{"compound": "Cu2FeGeS4", "space_group": "P-4m2", "method": "r2SCAN meta-GGA", "theoretical band gap [eV]": 0.00}
{"compound": "TiB4", "space_group": "Immm", "method": "DFT (PBE)", "density [g/cm³]": 3.52, "energy above competing phases [meV/atom]": 403, "cohesive energy [eV/atom]": 6.29, "states at Fermi level [per eV per atom]": 0.24}
{"compound": "Ni2In-type strontium difluoride", "space_group": "P63/mmc", "method": "r2SCAN meta-GGA", "theoretical band gap [eV]": 7.03}
{"compound": "copper monobromide", "space_group": "I4/m", "method": "HSE06 hybrid DFT", "theoretical least direct gap [eV]": 3.22, "experiment": "CuBr (cubic, F-43m): band gap 2.94 eV (293 K)"}
{"compound": "FePPd", "space_group": "Pnma", "system": "j: 0.41, double counting: fixed, kelvin: 600", "method": "PBEsol+DMFT at 600 K with J = 0.41 eV and a fixed double counting, paramagnetic", "paramagnet's gap by DMFT [eV]": 0.0, "mass enhancement by DMFT": 1.5, "electronic heat capacity coefficient γ by DMFT, per formula unit [mJ/(mol K²)]": 15.3, "paramagnet's largest lasting local moment along one axis by DMFT [μB]": 0.4, "largest instantaneous local moment along one axis by DMFT [μB]": 1.62}
{"compound": "B2CuLiSe4", "space_group": "I-4", "method": "r2SCANh", "volume [Å³ per atom]": 17.1}
{"compound": "potassium trichlorocadmate", "space_group": "Pnma", "method": "r2SCAN meta-GGA", "density [g/cm³]": 3.30, "energy above competing phases [meV/atom]": -16, "cohesive energy [eV/atom]": 2.92, "experiment": "density 3.33 g/cm³ (E24)"}
{"compound": "AuF6Mo2Rb", "space_group": "Fm-3m", "method": "r2SCAN+U", "density [g/cm³]": 6.29, "energy above competing phases [meV/atom]": 438, "states at Fermi level [per eV per atom]": 0.42}
{"compound": "Pb3S2I2", "space_group": "C2/m", "method": "rev-vdW-DF2", "formation energy [eV per atom]": -0.59}
{"compound": "As3Cl2KO4", "space_group": "P1", "method": "r2SCANh", "theoretical least direct gap [eV]": 4.75, "density [g/cm³]": 3.07, "energy above competing phases [meV/atom]": 42}
{"compound": "Cl7CsTi2", "space_group": "P21/m", "method": "r2SCAN meta-GGA", "density [g/cm³]": 2.86, "energy above competing phases [meV/atom]": -15, "cohesive energy [eV/atom]": 3.96}
{"compound": "CoCuF6", "space_group": "C2/m", "method": "r2SCAN+U", "largest atomic moment [μB]": 3.06, "magnetisation [T]": 0.24, "lead of parallel spins over the best other order [meV per magnetic atom]": -200.2}
{"compound": "Co9Fe2Ni6Th2", "space_group": "R-3m", "method": "r2SCAN meta-GGA", "magnetic moment [μB per atom]": 1.18}
{"compound": "La3Mn2O14Sb3", "space_group": "R-3m", "method": "r2SCAN+U", "density [g/cm³]": 6.29, "energy above competing phases [meV/atom]": -37}
{"compound": "bismuth chromite", "space_group": "Fd-3m", "method": "r2SCAN+U", "largest atomic moment [μB]": 2.04, "magnetisation [T]": 0.42, "size of the spin polarisation at Fermi level [%]": 81, "lead of parallel spins over the best other order [meV per magnetic atom]": 105, "experiment": "BiCrO3 (C2/c): saturation moment per atom 0.01 μB (in a saturating field, approximate weak net moment of antiferromagnet, below 120 K); BiCrO3 (C2/c): ordered moment 2.55 μB (for Cr, by neutron diffraction)"}
{"compound": "BCoHf", "space_group": "Pnma", "method": "DFT (PBE)", "magnetic moment [μB per atom]": 0.00}
{"compound": "lanthanum nickel manganese oxide", "space_group": "P63/mmc", "method": "r2SCAN+rVV10", "formation energy [eV per atom]": -2.49}
{"compound": "Rb2AgVS4", "space_group": "Fddd", "method": "DFT (PBE)", "volume [Å³ per atom]": 29.8, "experiment": "volume 28.16 Å³/atom (diffraction)"}
{"compound": "Li2P2S6", "space_group": "Pnnm", "method": "r2SCAN meta-GGA", "formation energy [eV per atom]": -0.66}
{"compound": "vanadium(IV) carbide", "space_group": "P63/mmc", "method": "r2SCAN meta-GGA", "formation energy [eV per atom]": -0.50, "experiment": "VC (Fm-3m): formation enthalpy -101 kJ/mol (298 K)"}
{"compound": "HgPt4U", "space_group": "F-43m", "method": "DFT (PBE)", "magnetic moment [μB per atom]": 0.00}
{"compound": "HfI5Na", "space_group": "Cmmm", "method": "r2SCAN meta-GGA", "theoretical band gap [eV]": 1.68}
{"compound": "SrRhCuP2", "space_group": "P4/nmm", "method": "r2SCAN meta-GGA", "magnetic moment [μB per atom]": 0.00}
{"compound": "CuPdPtS3", "space_group": "Imm2", "system": "compare: mixture", "method": "DFT (PBEsol)", "volume in PBEsol [Å³ per atom]": 17.83, "formation energy in PBEsol [eV per atom]": -0.354}
{"compound": "KNbO8V2", "space_group": "P-3m1", "method": "r2SCAN+rVV10", "bulk modulus [GPa]": 45}
{"compound": "As2Ba2Mn4Te3", "space_group": "I4/mmm", "method": "HSE06 hybrid DFT", "theoretical band gap [eV]": 1.45}
{"compound": "lanthanum aluminum germanide", "space_group": "I41md", "method": "r2SCAN meta-GGA", "shear modulus [GPa]": 53, "Young's modulus [GPa]": 130}
{"compound": "Mg2N3Nb", "space_group": "C2/c", "method": "HSE06 hybrid DFT", "theoretical least direct gap [eV]": 3.02}
{"compound": "Cl6PdRe", "space_group": "P-1", "method": "r2SCAN+rVV10", "theoretical band gap [eV]": 0.36}
{"compound": "defect chalcopyrite ZnGa2S4", "space_group": "I-4", "method": "vdW-DF3-opt2", "magnetic moment [μB per atom]": 0.00}
{"compound": "INa3O6Rb2", "space_group": "C2/m", "method": "r2SCAN+rVV10", "shear modulus [GPa]": 32, "Young's modulus [GPa]": 82}
{"compound": "FeP2S2", "space_group": "P21/c", "method": "r2SCAN meta-GGA", "density [g/cm³]": 4.15, "energy above competing phases [meV/atom]": 146, "cohesive energy [eV/atom]": 3.71}